[GGA-PBEsol] Ta3W2Ti (space group P3m1): resistivity ρ at 300 K = 21.4 micro-ohm cm
[GGA-PBEsol] cubic NiTaSi (space group F-43m), at a pressure of 5 GPa: resistivity ρ at 300 K = 58.6 micro-ohm cm
[r²SCAN] tetragonal Pt3Rh (space group I4/mmm): resistivity ρ at 300 K = 12.8 micro-ohm cm
[r²SCAN] CuAu2Zn (space group I-4m2): resistivity ρ at 300 K = 6.8 micro-ohm cm
[r²SCAN] orthorhombic AlTaHf (space group Ima2): resistivity ρ at 300 K = 59.6 micro-ohm cm
[r²SCAN] trigonal Zn2LaBaGe2 (space group P-3m1), cell parameters taken from BaLaZn2Si2: resistivity ρ at 300 K = 104.2 micro-ohm cm
[r²SCAN] RhCu (space group P4mm): resistivity ρ at 300 K = 17.3 micro-ohm cm
[GGA-PBEsol] orthorhombic Zr4CN3 (space group Amm2), cell parameters taken from Nb4CN3: resistivity ρ at 300 K = 34.3 micro-ohm cm
[r²SCAN] orthorhombic ZnY2Si2 (space group Immm): resistivity ρ at 300 K = 41.2 micro-ohm cm
[r²SCAN] tetragonal TaSiP (space group P4/nmm): resistivity ρ at 300 K = 43.1 micro-ohm cm
[GGA-PBEsol] trigonal In2CaGe2 (space group P-3m1): resistivity ρ at 300 K = 39.9 micro-ohm cm
[GGA-PBEsol] tetragonal Ag4Sr (space group I4/mmm): resistivity ρ at 300 K = 12.1 micro-ohm cm
[GGA-PBEsol] hexagonal SnAgNi2 (space group P63/mmc), cell parameters taken from Ni2InSn: resistivity ρ at 300 K = 12.6 micro-ohm cm
[r²SCAN] hexagonal Ti5Zn (space group P-6m2): resistivity ρ at 300 K = 62.5 micro-ohm cm
[GGA-PBEsol] tetragonal CuPt2Zr (space group I4/mmm), cell parameters taken from TiPt2Cu: resistivity ρ at 300 K = 7.2 micro-ohm cm
[r²SCAN] tetragonal NbAsP (space group P4/nmm), cell parameters taken from HfAsP: resistivity ρ at 300 K = 56.1 micro-ohm cm
[GGA-PBEsol] hexagonal Al3RuTa2 (space group P63/mmc): resistivity ρ at 300 K = 50.7 micro-ohm cm
[r²SCAN] hexagonal AuAl (space group P-6m2), 3/3 SL: resistivity ρ at 300 K = 10.5 micro-ohm cm [expt.: AuAl (monoclinic B31, P21/m): resistivity = 12.4 μΩ cm]
[GGA-PBEsol] hexagonal Nb3CN2 (space group P-62m): resistivity ρ at 300 K = 22.6 micro-ohm cm
[GGA-PBEsol] ScNi2 (space group Fd-3m): resistivity ρ at 300 K = 27.8 micro-ohm cm
[r²SCAN] BaNiSn2 (space group R-3m), on the lattice of BaPdSn2: resistivity ρ at 300 K = 28.1 micro-ohm cm
[r²SCAN] ScNiSi (space group P-62m): resistivity ρ at 300 K = 25.9 micro-ohm cm
[GGA-PBEsol] monoclinic MoTa4 (space group C2/m): resistivity ρ at 300 K = 16.0 micro-ohm cm
[GGA-PBEsol] tetragonal AuZrGe2 (space group P4/nmm): resistivity ρ at 300 K = 33.6 micro-ohm cm
[r²SCAN] orthorhombic GaAgSr2 (space group Amm2): resistivity ρ at 300 K = 42.5 micro-ohm cm
[GGA-PBEsol] trigonal InGeGaTe3 (space group P3m1): resistivity ρ at 300 K = 40.8 micro-ohm cm
[r²SCAN] hexagonal SnTi4C2Se (space group P-6m2): resistivity ρ at 300 K = 27.9 micro-ohm cm
[GGA-PBEsol] orthorhombic TiGe (space group Pnma) (remark: doubtful): resistivity ρ at 300 K = 26.8 micro-ohm cm [expt.: resistivity = 152.2 μΩ cm (298 K)]
[r²SCAN] tetragonal Al4Ta2Hf (space group I4/mmm): resistivity ρ at 300 K = 42.8 micro-ohm cm
[r²SCAN] 3C-silver, under biaxial strain of -0.75% in the (110) plane: resistivity ρ at 300 K = 1.7 micro-ohm cm [expt.: unstrained Ag (Fm-3m): resistivity = 1.59 μΩ cm (DC)]
[r²SCAN] TiVCSi (space group P-3m1): resistivity ρ at 300 K = 19.0 micro-ohm cm
[r²SCAN] tetragonal nickel germanide (space group P4/nmm): resistivity ρ at 300 K = 10.5 micro-ohm cm [expt.: NiGe (Pnma): resistivity = 13.5 μΩ cm (film, 73 nm, 295 K)]